Computed values

When a Si-on-P substitution (Si_P) (next to 4 Al) in tetragonal GaAlPSb (No. 115) (1 in 8) is calculated with MACE-MPA-0+D3(BJ) (machine-learned potential), the ΔE_sub is 1.52 eV.

We ran HSE06 on monoclinic Cd3Al2GaAs3Se3 (No. 8) and found that its atomic volume is 25.5 A^3/atom.

When tetragonal NaH3ZnO3 (100) (No. 106) (10.7 Å film) is calculated with PBEsol, the computed min. direct gap is 2.682 eV.

When orthorhombic NbWMo4 (010) (No. 35) (6.7 Å film) is calculated with PBEsol, the computed VBM–CBM gap is 0.00 eV.

When a neutral O vacancy (V_O) (next to 1 Ti) in trigonal Pb3Zr2TiO9 (No. 156) (30-atom cell) is calculated with r2SCAN, the displacement d_max of the most displaced host atom is 0.506 Å.

We ran BEEF-vdW on a S-on-Se substitution (S_Se) (site 2 of 2) in monoclinic Ba4Se2IBr (No. 10) (1 in 8) and found that its average DOS within approximately ±0.4 eV of the Fermi level is 0.475 states/eV per atom.

We ran PBEsol on cubic LiLuNiGe (No. 216) and found that its atomic volume is 14.4 A^3/atom.

We ran r2SCAN on a Mn-on-Si substitution (Mn_Si) (site 3 of 3) in 6H-SiC (No. 186) (1 in 24) and found that its unit cell dimension a is 3.085 Å, its c is 15.13 Å, its ⟨d⟩ from the doped site to its 4 NNs is 1.964 Å and its relative variation of the volume per atom is 0.586 %.

We ran HSE06 on orthorhombic ordered Hg0.25Zn0.75Te (No. 25) and found that its mh* (harmonic average over directions) is 0.224 m_e.

When a neutral S vacancy (V_S) in cubic HfS2 (No. 227) (24-atom cell) is calculated with HSE06, the computed maximum bandgap in the neighbourhood of the Fermi energy is 1.679 eV and the computed HOMO-LUMO energy gap ΔEHL is 0.000 eV. As measured, undoped HfS2 (CdI2-type layered hexagonal, P-3m1) has a band gap of 2.01 eV (single crystal, 300 K, optical absorption).

We ran r2SCAN-L on trigonal LiCaGaF6 (11-20) (No. 149) (7.6 Å film) (remark: doubtful: it includes the strain energy of another functional's geometry) and found that its specific surface energy is 0.76 J/m².

We ran HSEsol on cubic Mn3Pt (311) (No. 221) (4.3 Å film) and found that its computed VBM–CBM gap is 0.00 eV. As measured, bulk Mn3Pt (cubic L1_2, Pm-3m) has a band gap of 0 eV (metallic, no gap).

When neutral Al on the Ni site (Al_Ni) in monoclinic NiGa2Al (No. 11) (24-atom cell) is calculated with PBEsol, the average DOS within approximately ±0.4 eV of the Fermi level is 0.325 states/eV per atom.

We ran LDA on trigonal CoCuSn2 (No. 164) and found that its average DOS within approximately ±0.2 eV of the Fermi level is 0.663 states/eV per atom and its avg. Fermi velocity vF is 5.371 10⁵ m/s.

We ran mBEEF on rhombohedral LiOsF6 (10-10) (No. 148) (4.6 Å film) (remark: doubtful: it includes the strain energy of another functional's geometry) and found that its specific surface energy is 0.24 J/m².

We ran r2SCAN on tetragonal BaCuAs (No. 109) and found that its E_f is -0.87 eV/atom.